DFT results

Within DFT (LDA), rhombohedral MgTe (R3m) (P = 1.5 GPa) is found to have an average volume per atom of 31.2 Å³ per atom. When MgTe (P63mc) at ambient pressure is measured, the volume is 32.42 Å³/atom (diffraction).